## Ta2TiSiC4 (P3m1), -2% biaxial strain in the (10-10) plane
DFT (r2SCAN) results
V/N: 13 Å^3/atom

## ordered Hf0.25Zr0.5Ti0.25O2 (C222), +3% biaxial strain in the (010) plane, other dimensions held
DFT (PBEsol) results
remark: without LO-TO splitting
highest-frequency Γ mode without LO–TO splitting: 732 cm-1

## Mn2MgSSe2 (Imm2), on the lattice of MgZn2SSe2
hybrid DFT (HSE06) results
Hill shear modulus: 12.38 GPa
isotropic Young's modulus in the Voigt–Reuss–Hill (VRH) scheme: 35.22 GPa
maximum site-projected spin moment: 4.529 Bohr magnetons
isotropic Poisson ratio (VRH): 0.423
longitudinal acoustic velocity (polycrystalline average): 4.878 km s⁻¹
polycrystalline shear wave velocity: 1.783 km s⁻¹

## A15 triniobium tin, -3% biaxial strain in the (110) plane
DFT (r2SCAN) results
V/N: 18 Å^3/atom
lab value: unstrained Nb3Sn (Pm-3n): volume 18.33 Å³/atom (diffraction)

## arsenic monoselenide (P21/c), +2% uniaxial strain along [010]
MACE-MPA-0+D3(BJ) (machine-learned potential) results
strain energy per atom: 0.608 meV per atom
applied uniaxial stress (σ > 0 for tension): 0.260 GPa

## Fe2CoMn (P4/mmm), +0.75% uniaxial strain along [001]
PBEsol+DMFT results
largest screened d-shell local moment in the paramagnetic phase: 1.770 Bohr magnetons
largest instantaneous d-electron local moment: 2.533 Bohr magnetons

## Ti2AgLi3Cs4Te8 (C2), +1% biaxial strain in the (001) plane
DFT (r2SCAN) results
unit-cell parameter a: 13.36 Å
b-axis lattice constant: 13.53 Å
lattice parameter c: 8.190 Å
density ρ: 4.365 g/cm3
average nearest-neighbour interatomic distance: 2.948 Å
shortest Te–neighbor distance in the first coordination shell: 2.621 Å

## Ni3CoPd2Ir2Si4 (Amm2)
SevenNet-0 (machine-learned potential) results
V/N: 13 Å^3/atom

## GaPdRhNi (F-43m), +2% biaxial strain in the (001) plane
TM results
net magnetic moment μ: 0.2 μB/atom

## ZnAu3La4 (Pmm2)
SevenNet-0 (machine-learned potential) results
remark: without LO-TO splitting
highest-frequency Γ mode without LO–TO splitting: 115 cm-1

## Ta2W3TiC6 (P4mm)
DFT (r2SCAN) results
V/N: 11 Å^3/atom

## SiGe (P-4m2), +1% biaxial strain in the (100) plane
DFT (r2SCAN) results
V/N: 22 Å^3/atom

## thallium lead iodide (Cmcm), +2.4% biaxial strain in the (001) plane
DFT (r2SCAN) results
V/N: 44 Å^3/atom
lab value: unstrained TlPbI3 (Cmcm): volume 40.81 Å³/atom (diffraction)

## CrAu2 (I4/mmm), +1.2% uniaxial strain along [001]
MACE-MPA-0 (machine-learned potential) results
V/N: 17 Å^3/atom

## WTiK2N4 (I-4)
DFT (r2SCAN) results
CBM effective mass: 0.75 m_0

## D019 V3Sn (P63/mmc)
DFT (r2SCAN) results
DOS within ~0.2 eV of EF: 1.162 states/eV per atom

## PZO (R-3c), on the lattice of CaZrO3
hybrid DFT (HSE06) results
theoretical Eg (direct): 3.804 eV

## LaScOS2 (P4/nmm)
hybrid DFT (HSE06) results
theoretical E_gap: 1.1 eV

## TiRu4Mo3 (I4/mmm)
r2SCAN+rVV10+SOC results
DOS within ~0.2 eV of EF: 0.769 states/eV per atom

## Ti2PdNiSi4 (Pm)
DFT (r2SCAN) results
ΔHf: -0.5 eV atom⁻¹

## ordered KPbAs0.5Sb0.25P0.25 (Cm)
DFT (r2SCAN) results
hole effective mass mh* harmonically averaged over directions: 0.479 m_0

## Fe2S3N (Cc)
DFT (r2SCAN) results
DOS within ~0.4 eV of EF: 0.183 states/eV per atom
DOS spin polarization near EF: -67.07 %
maximum site-projected spin moment: 0.480 Bohr magnetons
relative energy vs. Pm ordering: -21.23 meV per atom

## Lu3PdNi2 (P4/mmm), -1% biaxial strain in the (100) plane
DFT (PBEsol) results
theoretical E_gap: 0.0 eV

## AuSeO3 (P21/m)
DFT (PBEsol) results
average Au-site bond length (first coordination sphere): 2.437 Å